DFT results

ZrTi3O8 (P2/m), -1.5% biaxial strain in the (100) plane | PBEsol | calculated smallest direct gap 1.994 eV
NiAs-type manganese selenide, -0.5% uniaxial strain parallel to [1-100] | PBE (remark: doubtful: the gap is so narrow that the bands may be crossed or inverted) | calculated smallest direct gap 0.534 eV; vs lab value: MnSe (F-43m): band gap = 3.4 eV (film)
ordered Mg0.5Zn0.5TiO3 (C2/c) | HSE06 | calculated smallest direct gap 5.335 eV
GeSSe, sheet, +4% biaxial strain in its plane | HSE06 | calculated smallest direct gap 1.413 eV
ordered Mg0.25Cd0.375Zn0.375O (P3m1), biaxial ε∥ = +2.4%, (11-20) plane | PBEsol | calculated smallest direct gap 0.203 eV
ordered Hf0.25Ti0.75O2 (C2/m), biaxial ε∥ = -1%, (100) plane | PBE | calculated smallest direct gap 1.955 eV
GaAlO3 (R3m) | B3LYP | calculated smallest direct gap 4.778 eV; vs lab value: GaAlO3 (alloy, R-3c): band gap = 6.45 eV (film, XPS energy-loss onset)
InGa3S4 (P3m1) | r2SCAN+D3(BJ) | calculated smallest direct gap 1.685 eV
InAlSb2 (P3m1) | GW (G0W0@PBE) | calculated smallest direct gap 1.050 eV
CsInI2 (P-3m1) | GW (G0W0@PBE) | calculated smallest direct gap 3.889 eV
NaLiO8Cl2 (Amm2) | PBEsol | calculated smallest direct gap 5.752 eV
ordered Sc0.5Ga0.5N (P-3m1) | LDA | calculated smallest direct gap 0.874 eV
3R-MoSSe | HSE06@PBE | calculated smallest direct gap 2.166 eV
ordered Mg0.5Zn0.5O (Cm) | PBE+D3(BJ) | calculated smallest direct gap 1.972 eV; vs lab value: Mg0.5Zn0.5O (alloy, P63mc): band gap = 4.5 eV (film)
Mg2TiGeO6 (R3), on the lattice of Mg2SnGeO6 | vdW-DF-cx | calculated smallest direct gap 3.002 eV
Al2S3 (Cc), on the lattice of Al2Se3 | PBEsol | calculated smallest direct gap 2.500 eV; vs lab value: unstrained Al2S3 (P61): band gap = 4.1 eV